{"formula": "InGa2AlP4", "sg": "Cm, monoclinic", "xc": "PBEsol", "energy of formation [eV per atom]": -0.38}
{"formula": "RbAsCl3F", "sg": "P1, triclinic", "case": "-3% (001) biaxial strain", "xc": "r2SCAN0", "computed smallest direct gap [eV]": 5.828}
{"formula": "Ge5Si3", "sg": "Cm, monoclinic", "xc": "r2SCAN+rVV10", "energy of formation [eV per atom]": 0.01}
{"formula": "Lu3AgO6", "sg": "P2/m", "xc": "HSE06", "computed band gap [eV]": 2.21}
{"formula": "PbB2SnO6", "sg": "R-3, rhombohedral", "xc": "HSE06", "computed smallest direct gap [eV]": 5.619, "hole mass (harmonic mean over directions) [m_e]": 1.778, "shear modulus (Hill average) [GPa]": 50.56, "Young's modulus (Hill average) [GPa]": 132.9, "elastic constant C11 [GPa]": 254.2, "elastic constant C12 [GPa]": 90.65}
{"formula": "In4Bi", "sg": "P-3m1, trigonal", "case": "uniaxially strained by -0.8% along [1-100]", "xc": "r²SCAN", "volume [Å³ per atom]": 27.8}
{"formula": "Cd3Zn2SeTe4", "sg": "I-4m2, tetragonal", "xc": "PET-OMat-S+D3(BJ) (machine-learned potential)", "energy of formation [eV per atom]": -0.39}
{"formula": "MoNi3", "sg": "P63/mmc", "xc": "HSE06", "volume [Å³ per atom]": 11.5, "expt.": "MoNi3 (Pmmn): volume = 11.90 Å³/atom (diffraction)"}
{"formula": "CaZn3O4", "sg": "P-4m2, tetragonal", "xc": "PBEsol", "mean electron mass [electron masses]": 0.24}
{"formula": "HfZr4Se10", "sg": "P-3m1, trigonal", "xc": "r2SCAN+rVV10", "hole mass (harmonic mean over directions) [m_e]": 0.532}
{"formula": "Cr2MoFe6Si3", "sg": "Immm, orthorhombic", "xc": "MACE-MPA-0 (machine-learned potential)", "energy of formation [eV per atom]": -0.24}
{"formula": "RaCaSeTe", "sg": "R3m, rhombohedral", "xc": "PBEsol", "computed band gap [eV]": 1.53}
{"formula": "BaAuAgSnGe", "sg": "C2, monoclinic", "xc": "MS-PBEl", "density of states within about 0.2 eV of the Fermi level [states/eV per atom]": 0.354}
{"formula": "B4PAsSb2", "sg": "Amm2, orthorhombic", "xc": "HSE06", "computed band gap [eV]": 1.30}
{"formula": "MgCd3Ge2O8", "sg": "R-3m, rhombohedral", "xc": "PBEsol", "elastic constant C13 [GPa]": 120.0, "elastic constant C33 [GPa]": 262.6, "elastic constant C44 [GPa]": 54.43, "Poisson's ratio (Hill average)": 0.340, "longitudinal speed of sound in a polycrystal [km/s]": 6.051, "transverse speed of sound in a polycrystal [km/s]": 2.978}
{"formula": "LuOF", "sg": "R-3m, rhombohedral", "xc": "PBEsol", "highest zone-centre vibration of the computed cell [cm⁻¹]": 574.3}